DFT results

crystal & space group & system & experiment & method & remark & computed band gap [eV] \\
\hline
dysprosium sesquiselenide & Pnma & start: HSE06 & - & GW (G₀W₀@HSE06) & 4f levels left out & 1.33 \\
fcc titanium & - & - & Ti (P63/mmc): band gap = 0 eV (a metal, no gap) & r2SCAN meta-GGA & - & 0.00 \\
SrCaGe & Pnma & - & - & HSE06 hybrid DFT & - & 0.85 \\
Cu$_8$Si$_3$CS$_{12}$ & P1 & - & - & B3LYP & - & 1.77 \\
Ca$_3$Ta$_2$O$_8$ & I4$_1$/a & - & - & HSE06 hybrid DFT & - & 5.89 \\
cubic perovskite lead(II) titanate & - & - & - & DD-r²SCANH with spin-orbit coupling & - & 2.80 \\
Ba$_4$DyO(BO$_3$)$_3$ & Cm & - & - & HSE06 hybrid DFT & 4f levels left out & 5.44 \\
Zr$_{36}$O & P-3m1 & treated as non-magnetic & - & r2SCAN meta-GGA & - & 0.00 \\
BaNiF6 & R-3m & - & - & HSE06 hybrid DFT & - & 4.03 \\
Zn$_2$Ta$_2$O$_7$ & C2/m & - & - & HSE06 hybrid DFT & - & 5.13 \\
BeGeP2 & I-42d & - & - & HSE06 hybrid DFT & - & 1.60 \\
Sc$_2$Mg$_5$In & Amm2 & - & - & r2SCAN meta-GGA & - & 0.00 \\
ZnHf4N3 & P63/mmc & - & - & HSE06 hybrid DFT & - & 0.00 \\
TaV$_5$C$_6$ & C2/m & - & - & r2SCAN meta-GGA & - & 0.00 \\
Mg$_2$HgSe$_3$ & Cmc2$_1$ & - & - & r2SCAN meta-GGA & - & 1.88 \\
SrDyCuSe3 & Pnma & - & smallest direct gap = 2.14 eV (powder, optical absorption) & HSE06 hybrid DFT & 4f levels left out & 1.89 \\
Ge8Se7S & P-1 & - & - & DD-r²SCANH with spin-orbit coupling & - & 1.42 \\
RbCrF$_6$ & R-3 & - & - & HSE06 hybrid DFT & - & 2.94 \\
MgZnSeS & R3m & - & - & HSE06 hybrid DFT & - & 2.98 \\
VAsO$_4$ & Pbcn & - & - & G0W0 with spin-orbit coupling & - & 4.45 \\
Zr$_2$V$_2$C$_3$ & C2/m & - & - & r2SCAN meta-GGA & - & 0.00 \\
LiSrAgSiS4 & I-4 & - & - & G0W0 with spin-orbit coupling & - & 3.56 \\
LiY(SeO$_4$)$_2$ & I-4 & - & - & r2SCAN meta-GGA & - & 4.39 \\
Ca$_2$Zr$_3$O$_8$ & C2/m & - & - & DD-r²SCANH with spin-orbit coupling & - & 6.69 \\